Q: What does PBEsol give for AsSb2Te in R-3m (remark: doubtful)?
A: The average DOS within approximately ±0.2 eV of the Fermi level is 0.589 states/eV per atom and the mean Fermi velocity ⟨vF⟩ is 10.29 10⁵ m/s.

Task: estimate the mBJ result for C40 CrSi2 in P6222 (-2% uniaxial strain along [11-20]).
Answer: theoretical VBM–CBM gap 0.6 eV
When unstrained CrSi2 (P6222) is measured, the band gap is 0.35 eV.

Q: What does PBEsol+DMFT give for Pt3S4Se6V2 in P3m1 (-1.5% (0001) biaxial strain)?
A: The max. long-lived d moment (PM state) is 1.247 μB, the maximum equal-time d-shell moment is 2.053 μB and the quasiparticle mass enhancement is 2.015.

Q: What does HSE06 give for ordered W0.75Mo0.25O3 in I4mm (at 3 GPa)?
A: The cell parameter a is 7.445 Å, the unit cell dimension c is 7.875 Å, the calculated density is 6.388 g/cm3, the mean distance to the closest neighbouring atom is 1.803 Å, the min. Mo–1NN distance is 1.701 Å and the maximum distance from Mo to its first-shell neighbors is 1.876 Å.

Task: estimate the PBEsol result for MgSc4Se8Zn in F-43m.
Answer: ΔEf -1.5 eV/atom

Q: What does HSE06+D3 give for GaIn7Se5Te3 in P3m1 (at 4.5 GPa)?
A: The cell parameter a is 3.970 Å, the unit cell dimension c is 32.56 Å, the calculated density is 6.168 g/cm3, the mean distance to the closest neighbouring atom is 2.640 Å, the min. Ga–1NN distance is 2.512 Å and the maximum distance from Ga to its first-shell neighbors is 2.575 Å.

Q: What does r2SCANh give for Ga2Te5 in Cmc2_1?
A: The theoretical VBM–CBM gap is 1.4 eV.
Experimentally, Ga2Te5 (I4/m) has a smallest direct gap of 1.36 eV (film, optical absorption corrected for scattering).

Q: What does GW (G0W0 from r2SCAN) give for PbBi2S4 in R-3m (-2% biaxial strain in the (0001) plane)?
A: The theoretical VBM–CBM gap is 1.3 eV.

Q: What does r2SCAN+D3(BJ) give for C3H20N4S10 in Fmm2 (at 0.5 GPa)?
A: The maximum distance from S to its first-shell neighbors is 1.724 Å and the dilatation ΔV/V is -3.724 %.

Task: estimate the PET-MAD-S 1.6 (machine-learned potential) result for Au3Li4Sb in I4/mmm.
Answer: compression modulus 54 GPa

Task: estimate the HSE06+D3 result for Ga3InSe2Te2 in Cm.
Answer: V/N 29 Å³/atom

Q: What does SOGGA give for Ti4CoPd in P4/mmm?
A: The theoretical VBM–CBM gap is 0.0 eV.

Q: What does r2SCAN-L give for CrSb2Ti6 in Amm2?
A: The theoretical VBM–CBM gap is 0.0 eV.

Q: What does r²SCAN give for orthorhombic AgCNS in Pnnm (+3% biaxial strain in the (001) plane)?
A: The maximum distance from S to its first-shell neighbors is 1.647 Å and the strain along the (001) plane normal is -3.871 %.

Task: estimate the LDA result for FeLiSe2 in I-42d (remark: not the ground state).
Answer: average DOS within approximately ±0.2 eV of the Fermi level 0.831 states/eV per atom, spin polarization around the Fermi energy -10.70 % and largest on-site spin moment 0.773 μB

Task: estimate the MACE-MPA-0 (machine-learned potential) result for PtSnTe6V in Cm.
Answer: compression modulus 37 GPa